First-principles data

Formula & Symmetry & System & Method & Remark & Result & experiment \\
\hline
half-Heusler TaPtGa & - & -2% strain applied along the [110] axis & PBEsol on HSE06 bands with spin–orbit coupling & - & hole mobility at 300 K (mean over directions) 372.0 cm²/(V s); hole mobility at 300 K (along the stress) 432.7 cm²/(V s); hole mobility at 300 K (across the stress, on average) 341.7 cm²/(V s) & - \\
CrHfAs$_2$ & P$\bar{3}$m1, #164 & - & SCAN & doubtful: it includes the strain energy of another functional's geometry & formation energy -0.78 eV per atom & - \\
LiZnAs & P6$_3$mc, #186 & - & PET-OMAD-S (machine-learned potential) & - & lowest optical phonon at the zone centre (negative if imaginary) 86.57 cm⁻¹ & - \\
pyrite-type RuO$_2$ & - & - & r2SCAN meta-GGA & - & volume 9.4 Å³ per atom & RuO2 (P42/mnm): volume 10.45 Å³/atom (diffraction) \\
W$_5$TiAl$_2$ & P$\bar{4}$m2, #115 & - & HSE06 hybrid DFT & - & volume 15.3 Å³ per atom & - \\
NaRa$_2$O$_6$Br & Fm$\bar{3}$m, #225 & -0.5% (001) biaxial strain & PET-MAD-S 1.6+D3(BJ) (machine-learned potential) & without LO-TO splitting & highest zone-center phonon 681 cm⁻¹ & - \\
K$_2$CdSnS$_3$Se & Cm, #8 & - & vdW-DF3-opt1 & - & volume 28.0 Å³ per atom & - \\
hexagonal Gd2O3 & P-3m1 & -3.6% biaxial strain in the (10-10) plane & HSE06 hybrid DFT & - & largest spin moment on one atom 6.922 μB; energy relative to the unstrained cell 16.53 meV/atom; mean in-plane stress, positive in tension -5.360 GPa & - \\
Mg3Zn4Se7 & R3 & - & DFT (PBEsol) & - & bulk modulus 57 GPa & - \\
In$_3$Ga$_2$Al$_2$P$_7$ & R3m, #160 & - & DFT (PBEsol) & - & transverse speed of sound in a polycrystal 3.163 km/s; elastic Debye temperature 372.1 K & - \\
InAl2GaPSb3 & Cm & - & DFT (PBEsol) & - & shear modulus (Hill average) 29.34 GPa; Young's modulus (Hill average) 74.89 GPa; highest zone-centre vibration of the computed cell 361.4 cm⁻¹; energy of mixing from InGa3PSb3 and InAl3PSb3 in the R3m structure 1.902 meV/atom; Poisson's ratio (Hill average) 0.276; Vickers hardness (empirical estimate) 4.431 GPa & - \\
Sb2Ti4O11 & C2/m & - & DFT (PBEsol) & - & volume 12.0 Å³ per atom & - \\
Zr$_2$Ti$_4$CuAgN$_2$ & I4/mmm, #139 & - & rev-vdW-DF2 & doubtful: it includes the strain energy of another functional's geometry & energy of mixing from ZrTi2AgN and ZrTi2CuN in the P4/mmm structure 4.255 meV/atom & - \\
LiKAl$_2$S$_4$ & I$\bar{4}$, #82 & - & HSE06 hybrid DFT & - & calculated band gap 4.59 eV & - \\
MoIr$_2$Cu & P4/mmm, #123 & - & r2SCAN+rVV10 & - & formation energy -0.12 eV per atom & - \\
MgCN$_2$ & R$\bar{3}$m, #166 & - & rVV10 & - & density 2.411 g/cm³; mean distance to the nearest neighbour 1.478 Å; lattice constant a 3.285 Å; lattice constant c 14.23 Å; mean distance from the Mg site to its 2 nearest neighbours 2.212 Å & a = 3.273, c = 14.128 Å (powder X-ray diffraction) \\
AlGa$_3$Se$_6$ & Cm, #8 & - & r2SCAN meta-GGA & - & formation energy -0.77 eV per atom & - \\
Mg3BN3 & P63/m & at 3 GPa & DFT (PBEsol) & without LO-TO splitting & highest zone-center phonon 1027 cm⁻¹ & - \\
zinc-blende HgSe & - & -3% (111) biaxial strain & HSE06 hybrid DFT & - & energy relative to the unstrained cell 14.93 meV/atom; mean in-plane stress, positive in tension -2.687 GPa & - \\
HfZrO$_4$ & Cmmm, #65 & +0.5% (100) biaxial strain & PET-MAD-S 1.6 (machine-learned potential) & - & volume 12.8 Å³ per atom & - \\
BiInSb$_2$S$_6$ & Cm, #8 & - & PET-OMat-S+D3(BJ) (machine-learned potential) & without LO-TO splitting & highest zone-center phonon 291 cm⁻¹ & - \\
V$_2$Nb$_3$N$_5$ & P$\bar{6}$m2, #187 & cell parameters taken from Ta$_2$Nb$_3$N$_5$ & r2SCAN meta-GGA & - & density of states within about 0.2 eV of the Fermi level 0.109 states/eV per atom & - \\
Ga$_2$AlP$_2$As & Cm, #8 & - & DFT (PBEsol) & - & static dielectric constant 12.6 & - \\
Ca$_2$AgSb & Fm$\bar{3}$m, #225 & - & TASK & doubtful: the gap is so narrow that the bands may be inverted & electron effective mass 0.22 electron masses & - \\
HfSn$_2$O$_6$ & P$\bar{3}$1m, #162 & +1.2% strain applied along the [0001] axis & PET-MAD-S 1.6+D3(BJ) (machine-learned potential) & - & volume 12.1 Å³ per atom & - \\
Ti$_4$N$_5$ & I4/m, #87 & - & r2SCAN+SOC & - & calculated band gap 0.00 eV & - \\
Mo$_3$W$_3$Pt$_2$ & R32, #155 & - & WC & - & volume 15.5 Å³ per atom & - \\
InGaAlAs$_3$ & Cc, #9 & - & r2SCAN meta-GGA & - & electron effective mass 0.07 electron masses & - \\
B20 NiSi & - & +2.4% axial strain along [111] at fixed cross-section & r2SCAN+rVV10 & - & density of states within about 0.2 eV of the Fermi level 0.319 states/eV per atom & - \\
Ca$_2$SSe & R$\bar{3}$m, #166 & +0.75% (0001) biaxial strain & OFR2 & - & energy relative to the unstrained cell 0.993 meV/atom; mean in-plane stress, positive in tension 0.826 GPa & - \\
Cd$_2$HgSTe$_2$ & P3m1, #156 & - & DFT (PBEsol) & - & volume 31.0 Å³ per atom & - \\
GaAlP$_2$ & P2$_1$/m, #11 & - & DFT-LDA & - & formation energy -0.31 eV per atom & - \\